First-principles data

With MACE-MPA-0 (machine-learned potential), we obtain for a Se atom occupying a Te lattice site (Se_Te) (3-fold site) in pilsenite (Bi4Te3) [#166] (1 of 12 replaced) (remark: doubtful: it includes the strain energy of another functional's geometry) a ΔE_sub of -0.14 eV.
Calculations on the (100) surface of H1 In1 O2 [#31] (10.0 Å thick film) with PBE0@PBE yield a VBM depth below vacuum of 8.16 eV.
Calculations on the (010) surface of TiSi [Cmmm] (4.1 Å film) with DFT-PBEsol yield a work function Φ of 3.74 eV.
With EAM (force field), we obtain for FePtNi2 [P-6m2] a mean atomic volume of 11.8 Å³ per atom.
With DFT-r2SCAN, we obtain for the (100) surface of B1 Sc1 Se3 [#119] (7.2 Å thick film) (remark: doubtful: it includes the strain energy of another functional's geometry) a γ_surf of 0.31 J/m2.
With rev-vdW-DF2, we obtain for a nanosheet of F3 Ge1 Tl1 [#11] (2L) a nearest-neighbor distance averaged over all atoms of 2.068 Å, a geometric thickness (center to center of the outermost atoms) of 12.14 Å and an average interlayer distance d of 7.003 Å.
Calculations on D023 ZrAl3 with DFT-PBEsol yield a cell parameter a of 3.985 Å, a lattice parameter c of 17.18 Å, a mass density of 4.191 g/cm³, a nearest-neighbor distance averaged over all atoms of 2.819 Å and a minimum interatomic distance of 2.818 Å. As measured, it has a = 4.01, c = 17.32 Å (tetragonal) and a density of 4.1 g/cm³ (tetragonal).
Calculations on BaSrZr2O6 (barium strontium zirconium oxide) [#225] with PBE0@PBE yield a calculated electronic band gap of 5.78 eV.
Calculations on a nanosheet of α-SnO [#129] (3L) with PBE+D3(BJ) yield a cleavage energy of 0.57 J/m2.
With DFT (LDA), we obtain for a sheet of CdCl2-type NiCl2 [R-3m] (2 layers) a max. atomic spin moment ms of 1.390 μ_B.
Calculations on Ga substituting for Al in Zr4CdAlC2 [P-6m2] (under -0.75% of biaxial strain in the (0001) plane, 1 in 4) with PET-OMAD-S (machine-learned potential) yield a ΔE_sub of -0.35 eV.
With DFT-PBEsol, we obtain for a neutral Zr-on-Ti antisite (Zr_Ti) (site 4 of 6) in Zr2Ti3 intermetallic [#8] (30 atoms/cell) an avg. 1NN radial relaxation around the defect (+ outward, − inward) of 0.046 Å and a maximum displacement of a host atom from its unrelaxed position of 0.070 Å.
With DFT-PBEsol, we obtain for the (010) surface of ZrTiC2 (zirconium titanium carbide) [#59] (4.5 Å thick film) a calculated electronic band gap of 0.00 eV.
With RPBE, we obtain for a neutral Al vacancy in alpha-NaAlO2 [R-3m] (under +1.2% of biaxial strain in the (0001) plane (on the ordered crystal's own axes), 28-atom cell) a total spin moment ms of the cell of 3.001 μ_B and a max. atomic spin moment ms of 0.341 μ_B.
With DFT-r2SCAN, we obtain for an O atom occupying a N lattice site (O_N) (next to 4 Ta and 2 W) in TaWN2 (tantalum tungsten nitride) [#25] (25% O-doped) a cell parameter a of 2.936 Å, a b-axis lattice constant of 2.881 Å, a lattice parameter c of 5.080 Å, an average bond length at the dopant site (6 nearest neighbors) of 2.276 Å and a volume change per atom of 2.098 %.
With DFT-PBE, we obtain for the (11-20) surface of InGaP2 (indium gallium phosphide) [#156] (8.1 Å thick film) a nearest-neighbor distance averaged over all atoms of 2.405 Å, a film thickness t from the outermost nuclear positions of 6.735 Å and a minimum interatomic distance of 2.326 Å.
Calculations on a sheet of Ta2Mo2O11 [R-3m] (2 layers) with CHGNet 0.3.0+D3(BJ) (machine-learned potential) yield a cleavage energy of 0.46 J/m2.
Calculations on a sheet of CdCl2 with DFT-r2SCAN yield a conduction band minimum below the vacuum level of 3.73 eV.
With DFT-r2SCAN, we obtain for a neutral P-on-C antisite in Ti3Mo3C2P4 [P-3m1] (48-atom cell) an avg. 1NN radial relaxation around the defect (+ outward, − inward) of 0.140 Å and a maximum displacement of a host atom from its unrelaxed position of 0.157 Å.
Calculations on a nanosheet of Nb1 S1 Se1 [#160] (2L) with vdW-DF-cx yield a DOS within ~0.2 eV of EF of 0.917 states/eV per atom.
Calculations on MgCr2Se4 [Fd-3m] with DFT-PBE yield a ΔEf of -0.73 eV atom⁻¹.
With PBE+D3(BJ), we obtain for substitutional Bi (Bi_Te) in t-Te (1 of 27 replaced) (remark: doubtful) a ΔE_sub of -0.12 eV.
Calculations on the (010) surface of As1 Ga1 In2 P2 [#44] (6.2 Å thick film) with PBE+D3(BJ) (remark: doubtful: it includes the strain energy of another functional's geometry) yield a γ_surf of 0.83 J/m2.
Calculations on MnCoBi2Sb2 [Pm] with DFT-PBE yield a mean nearest-neighbour (NN) distance of antimony for a coordination number of 4 of 2.713 Å and a mean nearest-neighbour (NN) distance of bismuth for a coordination number of 4 of 2.808 Å.
Calculations on a nanosheet of S1 Se1 Zr1 [#156] (3L) with DFT (LDA) yield a cleavage energy of 0.27 J/m2.
Calculations on the (100) surface of Mg3ZnO4 (magnesium zinc oxide) [#139] (4.3 Å thick film) with DFT (LDA) yield a VBM depth below vacuum of 5.18 eV.
Calculations on Ga13C2 (gallium carbide) [#166] with DFT-r2SCAN (remark: doubtful: it includes the strain energy of another functional's geometry) yield a ΔEf of 0.18 eV atom⁻¹.
With DFT-PBE, we obtain for the (111) surface of Tb3Al intermetallic [#221] (5.5 Å thick film) a γ_surf of 0.90 J/m2.
With DFT-HSE06, we obtain for Mg1 O4 Si1 Zn1 [#74] a calculated electronic band gap of 5.16 eV.
With DFT-PBEsol, we obtain for CoP2 (cobalt phosphide) [#14] a calculated smallest valence-to-conduction band gap at the same k-point of 0.494 eV. Experimentally, CoP2 (P21/c) has a band gap of 0.34 eV (powder, temperature dependence of resistivity).
With DFT-PBE, we obtain for PdSe2 [Pa-3] a cell parameter a of 6.268 Å.
With rev-vdW-DF2, we obtain for a nanosheet of β-ZrNCl (2L) a hole effective mass (harmonic mean over directions) of 1.533 m_0.